rokühnite (FeCl2·2H2O): calculated and measured properties

Net moment. Calculations give 0.444 μB/atom with HSEsol, 0.444 μB/atom with PBEsol+U, 0.444 μB/atom with r²SCAN, 0.444 μB/atom with AM05, 0.444 μB/atom with revTPSS, 0.444 μB/atom with vdW-DF-cx, 0.444 μB/atom with PBE+U, 0.444 μB/atom with GGA-PBEsol, 0.444 μB/atom with HSE, 0.444 μB/atom with HSE03, 0 μB/atom with r²SCAN+rVV10, 0.444 μB/atom with B3LYP, 0.444 μB/atom with GGA-PBE and 0 μB/atom with r²SCAN+U+rVV10. In the lab it is 0.4722 μB (saturation moment per atom, in a saturating field, 4 K, static-field magnetization).

Formation energy. Calculations give -1.16 eV/atom with r²SCAN+U+rVV10 and -1.121 eV/atom with r²SCAN+rVV10. Experiment gives -953.1 kJ/mol for FeCl2(H2O)2, or -1.098 eV/atom (formation enthalpy, 298 K), -955 kJ/mol for FeCl2(H2O)2, or -1.1 eV/atom (formation enthalpy, 298 K) and -956.5 kJ/mol for FeCl2(H2O)2, or -1.101 eV/atom (formation enthalpy, monoclinic, 298 K).

Density. Calculations give 2.291 g/cm³ with GGA-PBE, 2.48 g/cm³ with r²SCAN+U+rVV10, 2.449 g/cm³ with r²SCAN, 2.527 g/cm³ with GGA-PBEsol and 2.51 g/cm³ with r²SCAN+rVV10. Experiment gives 2.358 g/cm³, 2.39 g/cm³ (monoclinic, 298 K) and 2.36 g/cm³ (monoclinic).